As4GeS8 (F-43m), at 1.5 GPa; PET-OMat-S (machine-learned potential); cell volume per atom: 22.5 Å³ per atom
CrB-type manganese monoboride, -0.8% biaxial strain in the (010) plane; HISS; net spin moment: 1.34 μB/atom [measured: unstrained MnB (Cmcm): saturation moment per atom = 0.77 μB (10 K, vibrating-sample magnetometry)]
RaAgSF (P4/nmm); HSE06; calculated E_g: 2.28 eV
TaNi3AlGa (P4mm); r2SCAN; DOS near E_F (about ±0.2 eV): 0.671 states/eV per atom
C₂₀H₁₀N₄O₂ (P-1, no. 2), at 1 GPa; r2SCAN+D3(BJ); cell volume per atom: 9.3 Å³ per atom [measured: C20H10N4O2 (P-1) at ambient pressure: volume = 10.30 Å³/atom (296 K, diffraction)]
CoNi₃SiGe (P3m1, no. 156), at 6 GPa; r2SCAN; cell volume per atom: 10.7 Å³ per atom
LaZnSbS (R-3m, no. 166); PBEsol; cell volume per atom: 26.0 Å³ per atom
GaBP2 (P3m1); TM; formation enthalpy: -0.11 eV/atom
Pb2ScO3F (P4/nmm); SevenNet-l3i5 (machine-learned potential); formation enthalpy: -2.19 eV/atom
InNiGaF6 (P312); r2SCAN+rVV10; formation enthalpy: -2.44 eV/atom
VReFe₄ (F-43m, no. 216); r2SCAN; calculated E_g: 0.00 eV
Mg2Cd3Se3Te2 (R3m); r2SCAN; hole effective mass (harmonic mean over directions): 0.350 mₑ